When FeCl2 (space group P31m) is calculated with r2SCAN+rVV10, the magnetic moment is 0.0 μB/atom. Experimentally, FeCl2 (R-3m) has a saturation moment per atom of 1.467 μB (single crystal, in a saturating field, 4.2 K, saturation magnetisation above the metamagnetic transition). We ran r2SCAN on MoAl (space group P4/nmm) and found that its magnetic moment is 0.0 μB/atom. We ran r2SCAN on ScGa3 (space group P63/mmc) and found that its magnetic moment is 0.0 μB/atom. When AlCrO3 (space group P21/m) is calculated with r2SCAN+U, the magnetic moment is 0.0 μB/atom. When LiFe2F6 (space group P312) is calculated with r2SCAN+U (remark: the magnetic order is undecided), the magnetic moment is 0.0 μB/atom. We ran r2SCAN on YCd3 (space group Cmcm) and found that its magnetic moment is 0.0 μB/atom. We ran r2SCAN+rVV10 on FeGaS3 (space group Cm) and found that its magnetic moment is 0.0 μB/atom. We ran r2SCAN on ZrTiO4 (space group P2/c) and found that its magnetic moment is 0.0 μB/atom. When NaCa2InS4 (space group Cmmm) is calculated with HSEsol, the magnetic moment is 0.0 μB/atom. When Mg2In2Se5 (space group C2) is calculated with r2SCAN, the magnetic moment is 0.0 μB/atom. When Ba2AsF (space group I-42d) is calculated with r2SCAN+rVV10, the magnetic moment is 0.0 μB/atom. We ran r2SCAN on NpNiSi2 (space group Cmcm) and found that its magnetic moment is 0.0 μB/atom. In experiments on NpNiSi2 (phase not stated), the saturation moment per atom is 0.268 μB (5 K, magnetization).